First-principles data

- Hf4PdCu in Cmmm: DFT-r2SCAN atomic volume 19 Å³ per atom
- gold tantalum vanadium oxide (Au₃Ta₆VO₁₉) in P6₃/m: r²SCAN+rVV10 atomic volume 12 Å³ per atom
- B-Ta₂O₅: r²SCAN+rVV10 atomic volume 12 Å³ per atom; vs measured: Ta2O5 (Pmmm): volume 12.73 Å³/atom (diffraction)
- thortveitite-type In₂Ge₂O₇: r²SCAN+rVV10 atomic volume 13 Å³ per atom; vs measured: volume 12.54 Å³/atom (diffraction)